Task: estimate the rVV10 result for α-BeCl$_2$ in Ibam (-1% biaxial strain in the (100) plane).
Answer: volume per atom 21.4 Å³ per atom
When unstrained BeCl2 (Ibam) is measured, the volume is 22.58 Å³/atom (diffraction).

Task: estimate the DFT (PBEsol) result for Pt$_3$CuAl$_4$ in R3.
Answer: formation energy -0.87 eV per atom

Q: What does DFT (PBEsol) give for ordered Co$_2$In$_{0.5}$Ga$_{0.5}$ in P$\bar{6}$m2?
A: The electronic DOS in a window of about ±0.2 eV centered on the Fermi energy is 1.681 states/eV per atom, the spin polarization around the Fermi energy is -64.71 % and the largest atomic spin magnetic moment is 1.312 μ_B.

Task: estimate the HSEsol result for W3MoSe8 in P-6m2.
Answer: computed VBM–CBM gap 1.36 eV

Q: What does DFT (PBEsol) give for Si$_2$CGe in Pmm2?
A: The lowest zone-centre optic mode frequency (negative when imaginary) is 150.2 1/cm.

Q: What does PET-MAD-S 1.6 (machine-learned potential) give for Ge$_3$C in R3m (at 4 GPa)?
A: The volume per atom is 16.4 Å³ per atom.

Q: What does DFT (PBEsol) give for ordered W$_{0.75}$Mo$_{0.25}$O$_3$ in P4mm?
A: The formation energy is -2.16 eV per atom.

Task: estimate the DFT (PBEsol) result for PbBiGaTe$_4$ in I$\bar{4}$m2.
Answer: volume per atom 33.1 Å³ per atom

Task: estimate the PET-MAD-S 1.6 (machine-learned potential) result for TiW$_2$ZrSi$_4$ in Pmm2 (remark: doubtful: it relaxed to a cell whose proportions differ from the given one's by over 8%).
Answer: volume per atom 16.1 Å³ per atom

Q: What does PBE+D3(BJ) give for ordered AlSe$_{0.5}$S$_{0.5}$ in P3m1?
A: The computed VBM–CBM gap is 1.28 eV.

Task: estimate the DFT (PBEsol) result for Pd$_2$BC$_2$ in I4/mmm.
Answer: formation energy 0.82 eV per atom

Q: What does DFT (PBEsol) give for rock-salt AlAs in Fm$\bar{3}$m?
A: The volume per atom is 18.1 Å³ per atom.
In experiments on AlAs (F-43m), the volume is 22.67 Å³/atom (diffraction).

Q: What does r2SCAN meta-GGA give for Ga$_2$AlN$_3$ in Immm (+1% uniaxial strain along [001])?
A: The hole effective mass m$_h$* harmonically averaged over directions is 0.600 m₀, the energy difference ΔE with respect to the unstrained lattice is 1.284 meV per atom and the tension-positive uniaxial stress is 4.392 GPa.

Q: What does r2SCAN meta-GGA give for InAlSb2 in P-4m2 (+2.4% uniaxial strain along [001], other dimensions held)?
A: The CBM effective mass is 0.05 m₀.

Task: estimate the GW (G0W0@PBE) result for InGaAlP$_3$ in P3m1.
Answer: computed direct gap E$_g$,dir 1.637 eV

Task: estimate the DFT (PBE) result for rhombohedral perovskite KNbO$_3$.
Answer: computed direct gap E$_g$,dir 3.353 eV

Task: estimate the DFT (PBE) result for ErNi4Sn6 in I-42m.
Answer: formation energy -0.27 eV per atom

Task: estimate the DFT (PBE) result for NaY2CuS4 in Cmcm (remark: doubtful: it includes the strain energy of another functional's geometry).
Answer: formation energy -1.64 eV per atom

Task: estimate the SevenNet-0 (machine-learned potential) result for rhombohedral AgBiSe$_2$.
Answer: volume per atom 25.3 Å³ per atom
As measured, it has a volume of 24.77 Å³/atom (diffraction).

Q: What does DFT (PBEsol) give for Zr$_2$Ag in I4/mmm (at 3 GPa)?
A: The resistivity–mean free path product in the basal plane is 13.53 10⁻¹⁶ Ω m² and the out-of-plane (c-axis) ρλ product is 11.85 10⁻¹⁶ Ω m².

Task: estimate the DFT (PBEsol) result for fluorite-type LuH2 in Fm-3m (+0.5% biaxial strain in the (111) plane).
Answer: cell parameter a 4.976 Å, volumetric mass density 9.542 g/cm³, avg. NN distance r$_{NN}$ 2.150 Å, shortest Lu–X distance (X in the first shell) 2.150 Å, distance from Lu to its farthest first-shell neighbor 2.156 Å and (111) out-of-plane strain -0.212 %
As measured, unstrained LuH2 (cubic fluorite-type, Fm-3m) has a = 5.033 Å (powder). As measured, unstrained LuH2 (fluorite, Fm-3m) has a density of 9.22 g/cm³.

Task: estimate the DFT-LDA result for SrHfCu$_{10}$ in P6/mmm (-1.5% biaxial strain in the (10-10) plane).
Answer: volume per atom 13.3 Å³ per atom

Q: What does r2SCAN meta-GGA give for ordered GeS$_{0.25}$Se$_{0.75}$ in P4/mmm?
A: The volumetric mass density is 5.394 g/cm³, the avg. NN distance r$_{NN}$ is 2.745 Å, the cell parameter a is 3.937 Å, the unit cell dimension c is 11.11 Å and the mean bond length between the Ge site and its 6 nearest neighbours is 2.782 Å.

Task: estimate the DFT (PBE) result for Ba2SrO3 in P-3m1 (at 2 GPa).
Answer: computed direct gap E$_g$,dir 2.374 eV